DFT results

Measurements on unstrained Bi2Te3 (R-3m) find a volume of 33.95 Å³/atom (diffraction). rhombohedral Bi2Te3 (space group R-3m) (+3% uniaxial strain along [11-20]) was studied in r2SCAN+rVV10, where its atomic volume equals 35.3 Å³/atom.
FrLaO2 (space group P63/mmc) was studied in HSE06, where its atomic volume equals 21.7 Å³/atom.
Experiment gives unstrained MoSi2 (I4/mmm) a volume of 13.42 Å³/atom (diffraction). β-MoSi2 (space group P6222) (+1.2% biaxial strain in the (10-10) plane) was studied in PBEsol, where its atomic volume equals 13.5 Å³/atom.
Measurements on RhIn (Pm-3m) find a volume of 16.32 Å³/atom (diffraction). B2 RhIn was studied in LDA, where its atomic volume equals 15.8 Å³/atom.
When KC (C2/m) is measured, the volume is 32.07 Å³/atom (diffraction). Within PBEsol, KC (space group Immm, orthorhombic) is found to have an atomic volume of 25.6 Å³/atom.
As measured, unstrained Fe3Ga (Pm-3m) has a volume of 12.45 Å³/atom (diffraction). Within optB86b-vdW, L12 Fe3Ga (space group Pm-3m) (+2% biaxial strain in the (001) plane) is found to have an atomic volume of 11.9 Å³/atom.
Within r2SCAN, RbKMgO₂ (space group I4mm, tetragonal) is found to have an atomic volume of 22.4 Å³/atom.
RbNaZnS₂ (space group C2/c, monoclinic) was studied in PBEsol, where its atomic volume equals 25.0 Å³/atom.
CaNiS₂ (space group Cmcm, orthorhombic) was studied in HSEsol, where its atomic volume equals 19.5 Å³/atom.
Within LDA, LuGaAl₂S₆ (space group R3m, rhombohedral) is found to have an atomic volume of 20.1 Å³/atom.
Within PET-OMat-S (machine-learned potential), NaRhTe₂ (space group R-3m, rhombohedral) is found to have an atomic volume of 26.0 Å³/atom.
Within optB88-vdW, Au₂InSi₃ (space group P-4m2, tetragonal) is found to have an atomic volume of 20.3 Å³/atom.
YNiHgSn2 (space group I-4m2) was studied in PBEsol, where its atomic volume equals 21.8 Å³/atom.
Measurements on AlAs (F-43m) at ambient pressure find a volume of 22.67 Å³/atom (diffraction). wurtzite AlAs (space group P6₃mc, hexagonal) (under 4 GPa pressure) was studied in GAM, where its atomic volume equals 22.6 Å³/atom.
Within HSE06+D3(BJ), Sb₄O₄SeS (space group Pm, monoclinic) is found to have an atomic volume of 20.2 Å³/atom.
BaHAt (space group P4/nmm, tetragonal) was studied in SCAN+rVV10, where its atomic volume equals 30.0 Å³/atom.